Simulation summary

## stishovite (SiO2), Ag incorporated on the Si sublattice (Ag_Si), 1 in every 8 substituted
r2SCAN results
cell length a: 4.254 Å
c-axis length: 2.740 Å
doped-site bond distance d_avg, averaged over the 6 nearest neighbours: 1.986 Å
atomic volume change ΔΩ/Ω_0: 5.971 %

## ordered Sn0.2Si0.8C (P3m1, no. 156), P incorporated on the C sublattice (P_C) (site 3 of 5), 1 in every 20 substituted
PBEsol results
cell length a: 3.207 Å
c-axis length: 13.15 Å
doped-site bond distance d_avg, averaged over the 4 nearest neighbours: 2.191 Å
atomic volume change ΔΩ/Ω_0: 2.846 %

## CdP2 (I4122, no. 98)
r2SCAN results
cell length a: 7.749 Å
c-axis length: 4.481 Å
lab value: a = 7.683, c = 4.46 Å (X-ray diffraction)

## NbP (I41md, no. 109), Sn incorporated on the P sublattice (Sn_P), 1 in every 18 substituted
PBEsol results
cell length a: 3.347 Å
c-axis length: 11.30 Å
doped-site bond distance d_avg, averaged over the 6 nearest neighbours: 2.672 Å
atomic volume change ΔΩ/Ω_0: 1.724 %